Computed values

crystal, space group, system, functional, remark, volume [Å³ per atom], experiment
hexagonal RbIn2TlSe4, P-6m2, (10-10) in-plane biaxial strain of -2%, PBEsol, -, 27, -
VSi2, Fddd, -1.5% biaxial strain in the (100) plane, SevenNet-l3i5 (machine-learned potential), -, 13, unstrained VSi2 (P6422): volume 12.82 Å³/atom (diffraction)
Ba2Ag2SeTeF2, P4mm, -, PBEsol, -, 23, -
orthorhombic RuB2, -, (100) in-plane biaxial strain of +1%, r2SCAN+SOC, -, 9, unstrained RuB2 (Pmmn): volume 8.97 Å³/atom (diffraction)
monoclinic YSc2In3Se6, C2/m, -, PBEsol, -, 25, -
cubic Ni3AuIn4, Im-3m, -, HSE12, -, 16, -
InGa2Sn, Fm-3m, -, r2SCAN, -, 23, -
thortveitite (Sc2Si2O7), C2/m, +1.5% biaxial strain in the (100) plane, r2SCAN, -, 12, unstrained Sc2Si2O7 (C2/m): volume 11.47 Å³/atom (diffraction)
CsKAuP, P21/m, -, PBEsol+D3(BJ), -, 28, -
Cs2RbInF6, Fm-3m, -, vdW-DF-cx, -, 21, -
monoclinic Li2TlAlSe2S2, C2, -, r2SCAN, -, 23, -
Ta2O5, Cmmm, +1.6% biaxial strain in the (010) plane, SevenNet-l3i5 (machine-learned potential), -, 14, unstrained Ta2O5 (Pmmm): volume 12.73 Å³/atom (diffraction)
trigonal Hf3NbS8, P-3m1, -, rVV10, -, 22, -
β-TeO3, -, -, LDA, -, 11, volume 11.35 Å³/atom (diffraction)
tetragonal InGa2Al2As5, I-4m2, -, r2SCAN, -, 24, -
orthorhombic BSeCl, Amm2, -, PET-OMAD-S+D3(BJ) (machine-learned potential), doubtful: it relaxed to a cell whose proportions differ from the given one's by over 8%, 22, -